First-principles data

GaZnCuS$_{3}$ (C222$_{1}$), reaction: uptake_O2
functional: the RPA on a reaction (on r²SCAN's orbitals)
−ΔE$_{RPA}$ for O$_{2}$ uptake: 3.73 eV per molecule

MoTaRhO$_{7}$ (Cc)
functional: r²SCAN+rVV10
mean atomic volume: 11.2 Å³ per atom

AuFeSr$_{2}$S$_{4}$ (Cmc2$_{1}$)
functional: DFT-r2SCAN
mean atomic volume: 26.2 Å³ per atom

Mo$_{2}$SiO$_{5}$ (C2/m), spin polarisation off
functional: DFT-r2SCAN
mean atomic volume: 11.8 Å³ per atom

Fe$_{2}$GeO$_{5}$ (Ima2)
functional: DFT-HSE06
magnetic moment: 0.00 μB per atom

delafossite CuFeO2 (R-3m)
functional: r²SCAN+U
shear modulus of elasticity: 50 GPa
modulus of elasticity in tension: 135 GPa

Al$_{2}$InNb (Pmma), spin polarisation off
functional: DFT-r2SCAN
calculated bandgap energy: 0.00 eV

Al$_{3}$PdFe$_{2}$ (C2/m)
functional: DFT-r2SCAN
calculated density: 6.28 g/cc
E$_{hull}$ (compound itself excluded from the hull): 64 meV atom⁻¹
E$_{coh}$ per atom: 4.44 eV/atom
total DOS at the Fermi energy: 0.35 per eV per atom

GaZn$_{3}$N$_{3}$ (Cmc2$_{1}$)
functional: DFT-r2SCAN
mean atomic volume: 11.5 Å³ per atom

AlPO$_{4}$ (I4$_{1}$/a), spin polarisation off
functional: DFT-r2SCAN
formation energy: -2.67 eV/atom
lab value: AlPO4 (phase not stated): formation enthalpy -1733.8 kJ/mol, or -2.9949 eV/atom (single crystal, 298 K)

CeClF (P4$_{2}$/mmc)
functional: r²SCAN+U
shear modulus of elasticity: 8 GPa
modulus of elasticity in tension: 22 GPa

FeAl (P4/mmm)
functional: DFT-r2SCAN
mean atomic volume: 12.6 Å³ per atom
lab value: FeAl (Pm-3m): volume 12.32 Å³/atom (diffraction)